- AgSn2 (space group Fm-3m): HSE06 volume 26 Å³ per atom
- Cr$_4$MnCaSe$_8$ (space group F$\bar{4}$3m), -1% strain applied along the [111] axis: r2SCAN net magnetic moment 1.2 μB per atom
- Ca$_2$SCl$_2$ (space group P$\bar{3}$m1): LDA calculated band gap 3.3 eV
- BiSbOS$_2$ (space group P4/nmm), -1.5% biaxial strain parallel to (001): r2SCAN+D3(BJ) (remark: without LO-TO splitting) highest zone-center phonon frequency 510 cm⁻¹
- ordered Sc$_{0.2}$In$_{0.6}$Ga$_{0.2}$N (space group R3m), -0.75% biaxial strain parallel to (0001): PBEsol (remark: without LO-TO splitting) highest zone-center phonon frequency 677 cm⁻¹
- SnPbSeTe (space group P63mc): rVV10 formation energy -0.2 eV per atom
- ordered Al$_{0.5}$In$_{0.5}$GaNAs (space group Pm), +3% biaxial strain parallel to (001): PBEsol (remark: without LO-TO splitting) highest zone-center phonon frequency 549 cm⁻¹
- CdCN$_2$ (space group R$\bar{3}$m): TASK calculated smallest direct gap 4.009 eV
- EuMn2P2 (space group P-3m1), same cell size and shape as EuMn2As2: SOGGA density of states within about 0.2 eV of the Fermi level 1.068 states/eV per atom, spin polarisation near the Fermi level 42.35 %, largest spin moment on one atom 6.439 μB
- Al$_3$Cu$_2$ZnZr$_2$Sc (space group Amm2): PBEsol bulk modulus 116 GPa
- ordered Cd$_{0.5}$Zn$_{0.5}$Se$_{0.5}$Te$_{0.5}$ (space group Pmm2), +1% biaxial strain parallel to (001): PET-MAD-S 1.6 (machine-learned potential) energy relative to the unstrained cell 0.952 meV/atom, mean in-plane stress, positive in tension 0.519 GPa
- Au2SnSb (space group R-3m), -0.75% biaxial strain in the (11-20) plane: HSE06 lowest optical phonon at the zone centre (negative if imaginary) 78.34 cm⁻¹
- Ag$_7$Si (space group Fm$\bar{3}$m): GFN1-xTB (tight binding) volume 18 Å³ per atom
- LaAu2Zn2 (space group I4/mmm): HISS+SOC volume 21 Å³ per atom
- GdTeCl (space group P4/nmm): SevenNet-l3i5 (machine-learned potential) shear modulus (Hill average) 21.38 GPa, Young's modulus (Hill average) 57.29 GPa, elastic constant C11 78.53 GPa, elastic constant C12 52.35 GPa, elastic constant C13 42.84 GPa, elastic constant C33 103.8 GPa
- SbAsP$_6$ (space group R3): PBEsol (remark: without LO-TO splitting) highest zone-center phonon frequency 400 cm⁻¹
- K2TlTaSe4 (space group I-42m): r2SCAN+D3(BJ)-ATM mean electron effective mass 1.06 electron masses
- SrCa$_2$Br$_6$ (space group P$\bar{6}$2m): HSE06 lowest optical phonon at the zone centre (negative if imaginary) -82.73 cm⁻¹
- MoTa$_4$ (space group C2/m): EAM (force field) bulk modulus 207 GPa
- RuGe (space group Pm-3m): HSE06 calculated band gap 0.0 eV [observed: RuGe (B20 cubic, P213): band gap = 0.15 eV (ceramic, electrical resistivity)]
- ordered Cs$_{0.5}$Rb$_{0.5}$MgP (space group P4mm): PBEsol on HSE06 bands with spin–orbit coupling (remark: doubtful: the result may have an error that comes from the set-up or the analysis) hole mobility at 300 K (mean over directions) 15.28 cm²/(V s)
- PbSrO$_2$ (space group Pmc2$_1$): SevenNet-l3i5 (machine-learned potential) (remark: doubtful: it includes the strain energy of another functional's geometry) formation energy -1.9 eV per atom
- Ga$_2$CdO$_4$ (space group P$\bar{4}$2m), +2.4% biaxial strain parallel to (001): LDA calculated band gap 1.3 eV [observed: unstrained Ga2CdO4 (Fd-3m): band gap = 3.5 eV (powder, diffuse reflectance)]
- ordered Ga$_{0.2}$Al$_{0.8}$Sb (space group I$\bar{4}$): PET-MAD-S 1.6 (machine-learned potential) volume 29 Å³ per atom
- Al$_2$GaP$_3$ (space group C222$_1$): WC calculated smallest direct gap 1.477 eV
- CdPb$_2$O$_2$I$_2$ (space group C2/m): LDA hole mass (harmonic mean over directions) 1.129 m_e, shear modulus (Hill average) 17.45 GPa, Young's modulus (Hill average) 44.89 GPa, Poisson's ratio (Hill average) 0.286
- ZnPdPtSc (space group I$\bar{4}$m2): PET-OMat-S (machine-learned potential) lowest optical phonon at the zone centre (negative if imaginary) 97.92 cm⁻¹
- Ta3Ni2 (space group I4/mmm): BEEF-vdW lowest optical phonon at the zone centre (negative if imaginary) 100.4 cm⁻¹
- ZnMg$_3$Cd$_2$S$_6$ (space group P1): MACE-MPA-0 (machine-learned potential) shear modulus (Hill average) 19.71 GPa, Young's modulus (Hill average) 52.97 GPa, Poisson's ratio (Hill average) 0.344, longitudinal speed of sound in a polycrystal 5.037 km/s, transverse speed of sound in a polycrystal 2.460 km/s, elastic Debye temperature 286.8 K
- CaSn5Te6 (space group C2/m): PBEsol lowest optical phonon at the zone centre (negative if imaginary) 42.49 cm⁻¹, mean lattice thermal conductivity at 300 K 2.107 W/(m K), mean lattice thermal conductivity at 300 K with a single isotope of each element 2.122 W/(m K)
- Ni$_3$W (space group P6$_3$/mmc): SevenNet-l3i5 (machine-learned potential) lowest optical phonon at the zone centre (negative if imaginary) 64.53 cm⁻¹
- Al$_3$Ir$_2$Rh (space group P4/mmm), at the lattice parameters of RhNi$_2$Al$_3$: M06-SX calculated band gap 0.0 eV